According to r2SCAN, AgFeLa2C [No. 123] has a cell volume per atom of 22 Å3/atom.

According to r2SCAN, Fe2TaSc [No. 225] has a σ_abs/V for a small spherical nanoparticle in water at λ = 400–700 nm of 9.1 μm²/μm³ and a σ_abs/V for a small spherical nanoparticle in water at λ = 700–1350 nm of 4.5 μm²/μm³.

At the r2SCAN level, GaHgF6 [No. 2] shows a shortest Ga–F distance of 1.81 Å and a shortest Hg–F distance of 2.09 Å.

At the r²SCAN+rVV10 level, alpha-magnesium chloride shows a formation enthalpy of -2.2 eV atom⁻¹. In experiments on it, the formation enthalpy is -641.7 kJ/mol (298 K, reviewed thermochemical data).

At the r²SCAN+rVV10 level, NpTl2NaCl6 [No. 12] shows an electron density-of-states effective mass of 6.4 m_0, an effective conduction band density of states (300 K) of 4e+20 per cm³, an energy distance to the next-lowest conduction band with the same spin orientation of 0.00 eV, a mdh* of 16 m_0, an effective density of states in the valence band at 300 K of 1.6e+21 per cm³ and an energy separation to the next valence band of the same spin of 0.12 eV.

According to r2SCAN, PdMn2N [No. 59] has a mean Bader charge on manganese atoms of 1.09 e, a mean Bader charge on palladium atoms of -0.59 e and a mean Bader charge on nitrogen atoms of -1.59 e.

According to r2SCAN, InPdEr [No. 189] has a plasma energy of 3.78 eV, a root mean square (RMS) electron velocity on the Fermi surface of 3.87 ×10⁵ m/s, a ρ0 × λ of 16.2 ×10⁻¹⁶ Ω m², a plasma frequency along the direction where it is lowest of 2.92 eV, an ωp,max of 5.09 eV and a resistivity–mean free path product along the best axis of 9.47 ×10⁻¹⁶ Ω m².

At the r2SCAN level, SnGa3V12 [No. 47] shows a max. atomic-sphere spin moment ms of 1.12 μB.

At the r2SCAN level, HfMg2S4 [No. 91] shows an effective mass of electrons in the (001) plane of 0.81 m_0 and a c-axis electron effective mass of 0.63 m_0.

According to r2SCAN, InZn5Pt6 [No. 71] has a spectral width of the hyperbolic regime of 0.00 eV and an average interband dielectric loss factor ε″ over the 800–2500 nm band of 19.

At the r2SCAN level, orthorhombic GaLuO3 shows a shear modulus of elasticity of 96.0 GPa, a Young's modulus of 249 GPa, a Poisson ratio (ν) of 0.30, a crystallographic density Dx of 9.12 g/cm³, a B of 207 GPa and a universal anisotropy index (5G_V/GR + KV/KR − 6) of 0.20. Measurements on GaLuO3 (phase not stated) find a density of 8.8 g/cm³.

At the r2SCAN level, Ga4Y [No. 74] shows a mean Bader charge on yttrium atoms of 1.55 e and a mean Bader charge on gallium atoms of -0.39 e.